Calculated properties

crystal  space group  system  expt.  functional  remark  result
Mn2SSe  P3m1  -0.8% biaxial strain in the (10-10) plane  -  PBEsol  not the ground state  volume 23 Å³ per atom
Nb₂ZnLi₂O₇  I4/mmm, no. 139  -  -  PBE  -  mass density 4.421 g cm⁻³; mean NN distance 2.030 Å; a-axis lattice constant 3.938 Å; cell length c 18.27 Å; average Zn-site bond length (12 nearest neighbors) 2.706 Å
LuLa4Sc3Si4  C2/m  -1% uniaxial strain along [001]  -  PBEsol  -  a-axis lattice constant 6.105 Å; b 15.99 Å; cell length c 6.038 Å; mass density 5.511 g cm⁻³; mean NN distance 2.957 Å; shortest Sc nearest-neighbour distance 2.857 Å
RhMo  P4/mmm, no. 123  -  -  PBEsol  -  volume 14 Å³ per atom
molybdenum  Im3̄m, no. 229  under an applied pressure of 6 GPa  Mo (Im-3m) at ambient pressure: volume 15.59 Å³/atom (diffraction)  PBEsol  -  volume 15 Å³ per atom
BC8 silicon  -  (001) plane strained biaxially by -2%  unstrained Si (Ia-3): volume 18.26 Å³/atom (diffraction)  SCC-DFTB (tight binding)  -  volume 18 Å³ per atom
WTaSSe₃  P3m1, no. 156  -  -  PBE+D3(BJ)  -  volume 20 Å³ per atom
GaAlHf₄  P4/nbm, no. 125  -  -  LDA (VWN)  -  DOS near EF (about ±0.4 eV) 0.992 states/eV per atom
CdSiH₃F₃  Pmmm, no. 47  -  -  SevenNet-l3i5 (machine-learned potential)  without LO-TO splitting  top zone-centre optical mode 1090 1/cm
lead hafnate  P4mm, no. 99  uniaxial [001] strain of -1.6%  -  PBEsol  -  average lateral strain 0.449 %
ZrSnBa₂O₆  P4/mmm, no. 123  -  -  r2SCAN  -  mass density 6.640 g cm⁻³; mean NN distance 2.246 Å; a-axis lattice constant 4.182 Å; cell length c 8.301 Å; average Zr-site bond length (4 nearest neighbors) 2.091 Å
AgLiCl₂  R3̄m, no. 166  uniaxial [11̄00] strain of +0.8%  -  optB88-vdW  -  strain energy per atom 0.121 meV/atom; stress along the uniaxial loading direction (positive for tension) 0.208 GPa
ZnMgO₂  P3̄m1, no. 164  uniaxial [112̄0] strain of +2.4%  -  optB86b-vdW+U  doubtful  hole effective mass mh* harmonically averaged over directions 1.415 m_0
VLiH₄  I4₁md, no. 109  -  -  PBEsol  not the ground state  mass density 2.179 g cm⁻³; mean NN distance 1.736 Å; a-axis lattice constant 5.566 Å; cell length c 6.093 Å; average H-site bond length (3 nearest neighbors) 1.810 Å
Au₃CsO₂  P3̄m1, no. 164  -  -  PBEsol  without LO-TO splitting  top zone-centre optical mode 535 1/cm
SnZnFe₄W₂  R3̄m, no. 166  ferromagnetic configuration  -  PBE  -  heat of formation 0.1 eV/atom
orthorhombic tungsten ditelluride  -  uniaxial [010] strain of -1%  -  r2SCAN+D3(BJ)  -  distance from tungsten to the furthest atom in its first coordination sphere 2.829 Å; average lateral strain 0.272 %
Zn₅Pd₅Zr₂  Cm, no. 8  (001) plane strained biaxially by -1.6%  -  PBE  -  DOS near EF (about ±0.4 eV) 0.508 states/eV per atom; strain energy per atom 5.343 meV/atom; average in-plane normal stress (+ tensile, − compressive) -3.451 GPa
AuFeSe2  R3m  -  -  SCAN  doubtful: it includes the strain energy of another functional's geometry  heat of formation -0.1 eV/atom
Li8S  Immm  -  -  TPSS  -  DOS near EF (about ±0.2 eV) 0.340 states/eV per atom
WTa₃N₄  Imm2, no. 44  (010) plane strained biaxially by -2%  -  r2SCAN  -  distance from tantalum to the furthest atom in its first coordination sphere 2.215 Å; relative change in the (010) interplanar spacing 0.959 %
ReNb₂WS₈  Pmm2, no. 25  (001) biaxial strain, ε∥ = -3%, ε⊥ = 0  -  r2SCAN+D3(BJ)  -  mean NN distance 2.397 Å; shortest W nearest-neighbour distance 2.392 Å; distance from tungsten to the furthest atom in its first coordination sphere 2.402 Å
GaAl₂In₂Y₃N₈  Cm, no. 8  uniaxial ε_[100] = +2.4%, ε⊥ = 0  -  r2SCAN  -  hole effective mass mh* harmonically averaged over directions 1.351 m_0; strain energy per atom 6.806 meV/atom; stress along the uniaxial loading direction (positive for tension) 7.317 GPa
Ge₄S₇Se  R3m, no. 160  using the Sn₄S₇Se cell parameters  -  HSEsol  doubtful: the step to a band edge, which was taken from another method's bands, may not hold here  calculated energy gap 0.6 eV